PrNi in Cmcm; r²SCAN; volume per atom 22 Å³/atom [expt.: volume = 22.06 Å³/atom (diffraction)]
orthorhombic Ca$_{3}$Ni$_{4}$Si$_{4}$ (calcium nickel silicide) in Immm, orthorhombic; r²SCAN; volume per atom 17 Å³/atom
hexagonal ThNi$_{2}$ intermetallic in P6/mmm, hexagonal; r²SCAN; volume per atom 18 Å³/atom [expt.: volume = 17.47 Å³/atom (diffraction)]
tetragonal Fe$_{4}$Ni$_{15}$Sn intermetallic in P4/mmm, tetragonal; r²SCAN; volume per atom 11 Å³/atom